Calculated properties

trigonal YScAu2Pb2 [P3m1, trigonal] by PBEsol → V/N 23.1 Å³/atom
orthorhombic TiSSe [I2_12_12_1, orthorhombic], -1% uniaxial strain along [010] by PET-MAD-S 1.6+D3(BJ) (machine-learned potential) → V/N 26.1 Å³/atom
monoclinic AlIr2Cu21 [P2/m, monoclinic] by PET-OMat-S (machine-learned potential) → V/N 12.2 Å³/atom
1T-TiSe2 [P-3m1], -0.75% uniaxial strain along [11-20] by r²SCAN+D3(BJ) → V/N 21.7 Å³/atom; vs experimental value: unstrained TiSe2 (P-3m1): volume 21.80 Å³/atom (diffraction)
fcc Ir [Fm-3m] by PET-OMat-S (machine-learned potential) → V/N 14.5 Å³/atom; vs experimental value: volume 14.15 Å³/atom (diffraction)
orthorhombic VNiAs [Pnma, orthorhombic] by HSE06 → V/N 12.7 Å³/atom
tetragonal NaMnAs [P4/nmm, tetragonal], at 4.5 GPa by PBEsol → V/N 16.2 Å³/atom
ScAgSe2 [P-3m1] by PET-OMat-S (machine-learned potential) → V/N 22.1 Å³/atom